Calculated properties

Formula & Symmetry & Case & experiment & Theory & Remark & Result \\
\hline
langasite-type Ca$_{3}$Ga$_{3}$O$_{14}$Si$_{2}$Ta & - & - & - & RPBE & of the electrons alone, at long wavelengths & refractive index 1.86; birefringence 0.0743 \\
AlO(OH) & Pmn21 & - & - & PBE0 & - & calculated least direct gap 8.63 eV \\
Ag5IO6 & R-3c & - & a = 5.937, c = 32.147 Å (diffraction) & GGA-PBE & - & lattice constant a 5.998 Å; lattice constant c 32.925 Å \\
Zr2InC MAX phase & P63/mmc & - & a = 3.34, c = 14.91 Å (MAX phase) & revTPSS & - & lattice constant a 3.342 Å; lattice constant c 14.950 Å \\
tetragonal GeLi$_{2}$PbS$_{4}$ & I$\bar{4}$2m & - & a = 6.522, c = 7.76 Å & vdW-DF2 & - & lattice constant a 6.571 Å; lattice constant c 8.518 Å \\
iridarsenite (As$_{2}$Ir) & P2$_{1}$/c & structure relaxed at the r²SCAN level & - & PBE0 & - & calculated least direct gap 2.18 eV \\
tetragonal F$_{2}$HK & - & - & volume = 13.68 Å³/atom (diffraction) & PET-OMat (a learned potential that was trained on PBE), at its own relaxed structure and not DFT's & - & volume 14 Å³/atom \\
perovskite F$_{3}$KMg & Pm$\bar{3}$m & - & electronic permittivity = 2.04 (cubic perovskite) & B3LYP & - & electronic permittivity 1.98 \\
monoclinic LiNb$_{3}$O$_{8}$ & P2$_{1}$/c & - & - & revPBE+D3 & - & electronic permittivity 5.57 \\
L12 ScAl3 & Pm-3m & - & a = 4.1 Å (Cu3Au type) & revPBE & - & lattice constant a 4.130 Å \\
MoB-type BW & - & - & formation enthalpy = -71.1 kJ/mol (tetragonal, 298 K) & vdW-DF2 & - & energy of formation -0.2 eV/atom \\
cubic antiperovskite CMgNi$_{3}$ & - & - & - & vdW-DF-cx & - & energy of formation -0.2 eV/atom \\